La2PdGa12 (P4/nbm): theory against experiment

### Volume
| source | value | notes |
|---|---|---|
| DFT-r2SCAN | 19.57 Å³/atom | calculated |
| lab | 19.34 Å³/atom | diffraction |